How well do first-principles methods describe antiperovskite Sc3InB (Pm-3m)?

Volume: lab: 18.96 Å³/atom (diffraction) | calculated: LAK 21.21 Å³/atom; AM05 19.96 Å³/atom; PET-MAD-S 1.6 (machine-learned potential) 20.57 Å³/atom; DFT-PBE 20.61 Å³/atom; the learned potential PET-MAD, at its own relaxed structure and not DFT's 20.57 Å³/atom; PET-OMat-S (machine-learned potential) 20.64 Å³/atom; PET-OMAD-S (machine-learned potential) 19.92 Å³/atom; optB88-vdW 20.37 Å³/atom; MS2 20.55 Å³/atom; DFT-PBEsol 19.95 Å³/atom; DFT-r2SCAN 20.52 Å³/atom; DFT (LDA) 19.22 Å³/atom; BLYP 21.31 Å³/atom; rev-vdW-DF2 20.21 Å³/atom
Lattice constant a: lab: 4.56 Å (diffraction) | calculated: DFT-PBEsol 4.638 Å; DFT-r2SCAN 4.688 Å; DFT-PBE 4.688 Å